Calculated properties

crystal  symmetry  system  method  result  observed
testibiopalladite (PdSbTe)  -  -  DFT-PBE  unit-cell parameter a 6.638 Å  a = 6.536 Å (diffraction)
zinc-blende GaAs  F-43m  (110) surface, 16.0 Å film  DFT-PBE  ionization potential (IP) 4.80 eV  ionisation energy 5.5 eV (zinc blende, single crystal, (110) face, cleaved in UHV)
rhombohedral Co3NiSi4  R3, rhombohedral  platinum-on-nickel substitution (Pt_Ni), 1 out of 4  MACE-MPA-0 (machine-learned potential)  substitution energy 0.55 eV  -
α-AuSe  -  bromine-on-selenium substitution (Br_Se) (site 1 of 2), 1 out of 12  rVV10  N(E) within ~0.4 eV of EF 0.219 states/eV per atom  -